Calculated properties

hexagonal Fe2 Mo1 (P63/mmc) was studied in vdW-DF2 (remark: doubtful), where its magnetic moment per atom equals 0.4 μ_B/atom.
Within MS-PBEl, Lu2BiO2 (I4/mmm) (at 4 GPa) is found to have a calculated band gap Eg of 0.0 eV. Experiment gives Lu2BiO2 (ThCr2Si2 type, I4/mmm) at ambient pressure a band gap of 0 eV (a metal, no gap).
Within HISS, C9H11ClN2O (P-1) (at 0.5 GPa) (remark: doubtful) is found to have a reciprocal of the direction-averaged inverse hole effective mass of 1.641 m0.
Within PBEsol, Fe7Sn7F34 (C2/m) (remark: not the ground state) is found to have a lowest optical-branch frequency at the BZ center (negative for an imaginary mode) of -63.43 1/cm.
Mg2SnSe4 (I-42m) was studied in BLYP+D3(BJ), where its bulk modulus K equals 38 GPa.
Within r²SCAN, CaZnSn4 (Immm) is found to have a theoretical density of 6.142 g/cm^3, an average distance from each atom to its closest neighbor of 3.007 Å, an a of 4.256 Å, a unit-cell edge length b of 6.924 Å, a lattice constant c of 10.65 Å and an avg. NN distance at the Zn site (10 neighbors) of 3.141 Å.
Within OFR2, tetragonal Ge1 Pt8 (I4/mmm) (in the Ru8Ge lattice) is found to have an electronic density of states near the Fermi level (within about 0.2 eV) of 0.874 states/eV per atom.
Within r²SCAN, monoclinic Mo1 S8 Sn2 Zr1 (C2/m) is found to have a ΔHf of -0.8 eV/atom.
monoclinic C4H8N2O3 (P21) (under an applied pressure of 2 GPa) was studied in rVV10, where its volume equals 7 Å^3/atom. In the lab, C4H8N2O3 (P21) at ambient pressure shows a volume of 8.03 Å³/atom (90 K, diffraction).
Within MACE-MPA-0 (machine-learned potential), trigonal Cl6 Cs1 Ta1 Tl1 (P3m1) (biaxial ε∥ = +3%, (0001) plane) (remark: doubtful: it relaxed to a cell whose proportions differ from the given one's by over 8%) is found to have a volume of 35 Å^3/atom.
Within PBEsol, trigonal Cu4 Ge2 Ni5 Sb1 (P3m1) (remark: doubtful: the cells may differ in a second way, such as a distortion that only some of them made, so their differences needn't come from the stated change) is found to have an electronic density of states near the Fermi level (within about 0.4 eV) of 0.499 states/eV per atom.
Within r2SCAN+rVV10, cubic Ac2 Fe1 Na1 Se6 (Fm-3m) is found to have a volume of 25 Å^3/atom.